{"compound": "Li4H16As3PC4O12", "space_group": "P1", "method": "MACE-MPA-0+D3(BJ) (machine-learned potential)", "volume [Å³ per atom]": 10.8}
{"compound": "Ba2MgB2S6", "space_group": "C2/m", "method": "GGA-PBEsol", "volume [Å³ per atom]": 21.8}
{"compound": "BaAg4Sb2", "space_group": "P42/mnm", "method": "r²SCAN+SOC", "volume [Å³ per atom]": 24.3}
{"compound": "MgZrNi", "space_group": "P-62m", "method": "r²SCAN", "volume [Å³ per atom]": 17.2}
{"compound": "AgCu6", "space_group": "#71", "method": "r²SCAN", "volume [Å³ per atom]": 12.3}
{"compound": "Pt2SeS3", "space_group": "P-3m1", "method": "r²SCAN+D3(BJ)", "volume [Å³ per atom]": 19.2}
{"compound": "B20 FeGe", "space_group": "P213", "method": "MACE-MPA-0 (machine-learned potential)", "volume [Å³ per atom]": 12.8, "lab value": "volume = 12.89 Å³/atom (diffraction)"}
{"compound": "Ag6SbAsO8", "space_group": "#195", "method": "GGA-PBEsol", "volume [Å³ per atom]": 14.5}